Computed values

PET-OMAD-S (machine-learned potential) run on Ti4CdAlC2 in P-6m2 finished: volume per atom = 14.1 Å³ per atom
PBE run on orthorhombic HfSi4Ta2Zr in Pmm2, no. 25 finished: crystallographic density D_x = 9.032 g/cc, average nearest-neighbor distance = 2.735 Å, cell parameter a = 3.053 Å, lattice parameter b = 8.548 Å, c lattice constant = 5.240 Å, ⟨d_NN⟩ (Zr site, 12-fold coordination) = 2.933 Å
r2SCAN run on rhombohedral Bi2FeGaO6 in R3, no. 146 (remark: doubtful: it includes the strain energy of another functional's geometry) finished: E_f = -1.59 eV/atom
Tersoff (force field) run on wurtzite ZnO in P63mc, +1.5% biaxial strain in the (0001) plane finished: volume per atom = 12.0 Å³ per atom [expt.: unstrained ZnO (P63mc): volume = 11.90 Å³/atom (293 K, diffraction)]
PBE run on tetragonal BaHf2O6Sr in P4/mmm, no. 123, [010] axis strained uniaxially by +1% finished: volume per atom = 14.6 Å³ per atom
PET-OMAD-S (machine-learned potential) run on cubic AlAu3 in Pm-3m, no. 221 finished: isotropic shear modulus μ (Hill approximation) = 9.78 GPa, Young's modulus (Voigt–Reuss–Hill average) = 28.70 GPa, C11 = 160.0 GPa, C12 = 136.5 GPa, C44 = 8.68 GPa, VRH Poisson's ratio = 0.467
revTPSS run on tetragonal strontium bismuth tantalum oxide, under 4 GPa pressure finished: calculated energy gap = 2.25 eV [expt.: SrBi2Ta2O9 (Cmc21) at ambient pressure: band gap = 3.94 eV (photoconductivity)]
PET-OMAD-S (machine-learned potential) run on monoclinic GeN4Si2 in Pm, no. 6, -1.5% isotropic strain within the (010) plane finished: strain energy = 7.451 meV per atom, mean in-plane normal stress in the tension-positive convention = -7.254 GPa
PBEsol run on Fe3NiB4 in Imm2 finished: volume per atom = 7.8 Å³ per atom
PBEsol run on cubic O6Sr2TiZr in Fm-3m, no. 225 finished: crystallographic density D_x = 5.275 g/cc, average nearest-neighbor distance = 2.137 Å, cell parameter a = 8.024 Å, ⟨d_NN⟩ (Sr site, 12-fold coordination) = 2.838 Å
PBEsol run on tetragonal BiBrO4SbY in I4/mmm, no. 139, -0.75% isotropic strain within the (001) plane finished: volume per atom = 16.2 Å³ per atom
r2SCAN run on LaLuAl2O6 in P-3m1, +1.5% biaxial strain in the (11-20) plane finished: cell parameter a = 3.564 Å, c lattice constant = 11.58 Å, crystallographic density D_x = 6.152 g/cc, average nearest-neighbor distance = 1.943 Å, minimum first-shell distance around Al = 1.792 Å, maximum first-shell Al–neighbour separation r_max = 1.813 Å
PBEsol run on tetragonal AgZr2 in I4/mmm, no. 139, under 1.5 GPa pressure finished: D(E) averaged from about 0.2 eV below to about 0.2 eV above E_F = 0.664 states/eV per atom, Fermi velocity averaged over the Fermi surface = 4.115 10⁵ m/s, unscreened plasma energy averaged over polarisation directions = 4.290 eV, basal-plane Drude plasma energy ħω_p = 4.127 eV, c-axis Drude plasma frequency = 4.597 eV, ρ_0λ averaged over transport directions = 13.33 10⁻¹⁶ Ω m²
r2SCAN+rVV10 run on orthorhombic HfZr in Cmmm, no. 65, under 4.5 GPa pressure finished: volume per atom = 21.4 Å³ per atom
optB88-vdW run on PtPdGeSi in P21/m, +0.5% biaxial strain in the (100) plane finished: volume per atom = 16.5 Å³ per atom
rev-vdW-DF2 run on trigonal AsGe2SbTe5 in P3m1, no. 156, -0.5% isotropic strain within the (0001) plane finished: strain energy = 0.384 meV per atom, mean in-plane normal stress in the tension-positive convention = -0.418 GPa
PBEsol run on dhcp elemental magnesium in P63/mmc, no. 194, starting from the P63/mmc structure finished: volume per atom = 22.6 Å³ per atom
PBEsol run on monoclinic Ge3Sb2Se3Te3 in C2/m, no. 12, +1.6% isotropic strain within the (001) plane finished: D(E) averaged from about 0.4 eV below to about 0.4 eV above E_F = 0.281 states/eV per atom, strain energy = 4.268 meV per atom, mean in-plane normal stress in the tension-positive convention = 1.625 GPa
PET-MAD-S 1.6 (machine-learned potential) run on K4Cl3Br in R-3m, +3% biaxial strain in the (0001) plane finished: volume per atom = 33.1 Å³ per atom
PBEsol run on rutile tungsten(IV) oxide in P42/mnm, no. 136, +2.4% isotropic strain within the (001) plane finished: relative change in the (001) interplanar spacing = -1.242 %
SevenNet-0 (machine-learned potential) run on HfW3N4 in Cmmm finished: volume per atom = 10.5 Å³ per atom
PBE+D3(BJ) run on orthorhombic MoSe4W in Pmmn, no. 59, [001] axis strained uniaxially by -1.5% finished: cell parameter a = 3.289 Å, lattice parameter b = 12.79 Å, c lattice constant = 5.595 Å, crystallographic density D_x = 8.408 g/cc, average nearest-neighbor distance = 2.519 Å, minimum first-shell distance around W = 2.518 Å
PBE run on monoclinic O5SbTa in Pm, no. 6 finished: frequency of the lowest Γ-point optical mode (negative values denote imaginary frequencies) = 58.36 1/cm, average high-frequency dielectric constant = 4.737, orientationally averaged refractive index in the long-wavelength limit = 2.177
HSE06@PBE run on pyrochlore indium digermanate, under 2 GPa pressure finished: calculated direct band gap = 3.137 eV [expt.: In2Ge2O7 (C2/m) at ambient pressure: band gap = 4.43 eV]
r2SCAN run on gamma-tritin tetranitride finished: conduction-band effective mass = 0.12 m0
PBEsol run on CuPt-ordered AsGa2P finished: θ_D^el = 377.9 K
CHGNet 0.3.0 (machine-learned potential) run on calcio-olivine (calcium orthosilicate), -1.5% isotropic strain within the (001) plane finished: volume per atom = 13.9 Å³ per atom [expt.: unstrained Ca2SiO4 (Pnma): volume = 13.81 Å³/atom (diffraction)]
PET-OMat-S (machine-learned potential) run on cubic Ni2Sc in Fd-3m, no. 227, shear strain of +5.4% between the [110] and [001] directions finished: strain energy = 9.773 meV per atom, tangential stress = 4.218 GPa
HSE06 run on MoSeTe, 2D sheet, under an in-plane biaxial strain of +1% finished: calculated energy gap = 1.70 eV
r2SCAN run on tetragonal HfZrO4 (hafnium zirconate) in P-4m2, no. 115, -0.8% isotropic strain within the (001) plane finished: volume per atom = 11.0 Å³ per atom
LDA run on PtPd3GeSi3 in Pm finished: calculated energy gap = 0.00 eV
PET-MAD-S 1.6 (machine-learned potential) run on hexagonal Br2Cs3H in P-6m2, no. 187 finished: volume per atom = 43.5 Å³ per atom